DFT results

## PbTe3Ti (R3m)
rev-vdW-DF2 results
volume: 30 Å³/atom

## powellite (calcium molybdenum oxide), (001) face, 5.8 Å thick layer
PET-OMat-S (machine-learned potential) results
γ_surf: 0.4 J/m2

## Heusler FeRu2Sn, (110) face, 4.3 Å thick layer
PBEsol results
vacuum work function: 4.7 eV

## ordered Ge1.5Si1.5N4 (C2), Sb_{Ge} (site 1 of 2), site fraction 1/6
PBEsol results
unit cell dimension a: 9.426 Å
lattice parameter b: 6.723 Å
c lattice constant: 6.611 Å
average distance from the impurity site to the 4 nearest atoms: 2.087 Å
lattice volume change on a per-atom basis: 3.592 %

## Zr5C2N3 (C2/m), (100) surface, 3.6 Å film
PBEsol results
vacuum work function: 2.8 eV

## ZrSiO4 (I41/amd), (110) surface, 7.0 Å film
MACE-MPA-0 (machine-learned potential) results
γ_surf: 1.1 J/m2

## A15 triniobium germanide (Pm-3n)
PBE results
remark: doubtful
mean density of states in a window of roughly ±0.4 eV centred on EF: 1.032 states/eV per atom

## anatase titanium(IV) oxide (I41/amd), (110) face, 5.3 Å thick layer
PBEsol results
average nearest-neighbor distance ⟨dNN⟩: 1.807 Å
film thickness t from the outermost nuclear positions: 4.349 Å
shortest interatomic distance: 1.781 Å

## ordered AlP0.5As0.5 (R3m), (11-20) face, 15.8 Å thick layer
r2SCAN results
remark: doubtful: it includes the strain energy of another functional's geometry
γ_surf: 0.9 J/m2

## fcc Ir (Fm-3m)
PBE results
mean density of states in a window of roughly ±0.4 eV centred on EF: 0.929 states/eV per atom

## MoNbSe4 (Pmma)
PBE results
remark: doubtful
mean density of states in a window of roughly ±0.4 eV centred on EF: 0.515 states/eV per atom

## WS2 (P63/mmc), P substituting for S, 1 in 16
r²SCAN+D3(BJ) results
theoretical largest spacing between adjacent energy levels near the Fermi level: 0.669 eV
theoretical energy gap between occupied and unoccupied states: 0.000 eV
measured: undoped WS2 (layer-type, P63/mmc): band gap = 1.35 eV

## Nb2PdS6, ultrathin sheet
PBE results
vacuum work function: 5.6 eV

## Mo3Se8Ta, V_{Se} (q = 0) (site 4 of 4) in a sheet, 36-atom supercell
r2SCAN results
geometric thickness (center to center of the outermost atoms): 3.544 Å
avg. 1NN radial relaxation around the defect (+ outward, − inward): -0.077 Å
max. displacement of host atoms: 0.206 Å

## D019 InTi3, (0001) face, 9.5 Å thick layer
PBEsol results
average nearest-neighbor distance ⟨dNN⟩: 2.781 Å
film thickness t from the outermost nuclear positions: 7.474 Å
shortest interatomic distance: 2.743 Å

## Nb2AlC MAX phase (P63/mmc)
PBE results
unit cell dimension a: 3.116 Å
c lattice constant: 13.93 Å
mass per unit volume: 6.375 g/cm³
average nearest-neighbor distance ⟨dNN⟩: 2.358 Å
shortest interatomic distance: 2.185 Å
measured: a = 3.107, c = 13.888 Å (X-ray diffraction), density = 6.44 g/cm³ (ceramic)

## AlIn2P2Sb (Imm2), (010) face, 6.4 Å thick layer
r2SCAN results
ionisation energy: 4.8 eV

## wurtzite ZnS (P63mc), (10-10) surface, 6.5 Å film
revPBE+D3 results
γ_surf: 0.7 J/m2

## NiPd2Sb4 (Cm)
SevenNet-0 (machine-learned potential) results
volume: 21 Å³/atom

## LaCu2In (Fm-3m)
PBE results
mean density of states in a window of roughly ±0.4 eV centred on EF: 0.389 states/eV per atom

## ordered Mg0.5Hg0.5Se (R3m), Te_{Se} (next to 1 Hg and 3 Mg), site fraction 1/14
r2SCAN results
unit cell dimension a: 4.327 Å
c lattice constant: 20.96 Å
average distance from the impurity site to the 4 nearest atoms: 2.778 Å
lattice volume change on a per-atom basis: 1.653 %

## Mo2Nb2W (I4/mmm)
MACE-MPA-0 (machine-learned potential) results
remark: without LO-TO splitting
top zone-centre optical mode: 264 1/cm

## HfO3Zn (R3c)
PBEsol results
electron effective mass m*: 0.39 m_e

## InN (F-43m), (110) surface, 8.9 Å film
revTPSS results
ionisation energy: 5.2 eV

## Tl4Se3S (Fmm2)
optB86b-vdW results
remark: doubtful: it includes the strain energy of another functional's geometry
E_mix (ref. TlSe and TlS, both I4/mcm): 3.191 meV/atom

## MgHgZn3S5 (Cm), neutral Zn vacancy (site 3 of 3), 30-atom cell
PBE results
avg. 1NN radial relaxation around the defect (+ outward, − inward): 0.031 Å
max. displacement of host atoms: 0.121 Å

## Ta2CrV2N5 (P3m1)
r2SCAN results
mean density of states in a window of roughly ±0.4 eV centred on EF: 0.253 states/eV per atom

## Cs2HgO2 (I4/mmm), at a (001) biaxial strain of -2%
LDA results
theoretical largest spacing between adjacent energy levels near the Fermi level: 1.958 eV
theoretical energy gap between occupied and unoccupied states: 1.958 eV

## CNNbZr (P4/mmm)
PBE results
unit cell dimension a: 3.237 Å
c lattice constant: 4.507 Å
mass per unit volume: 7.390 g/cm³
average nearest-neighbor distance ⟨dNN⟩: 2.253 Å
shortest interatomic distance: 2.253 Å

## MoS3SeTa (P3m1), Bi_{S} (site 1 of 3), site fraction 1/12
r²SCAN+rVV10 results
mean density of states in a window of roughly ±0.4 eV centred on EF: 0.266 states/eV per atom

## AlGa2P3 (P3m1), V_{Al} (q = 0) (site 1 of 2), 36-atom host supercell, chemical potentials taken from the elemental phases
MACE-MPA-0 (machine-learned potential) results
defect formation enthalpy ΔHf: 3.8 eV

## rock-salt BaSe (Fm-3m), (001) surface, 16.7 Å film
PBE+D3 results
remark: doubtful: it includes the strain energy of another functional's geometry
γ_surf: 0.4 J/m2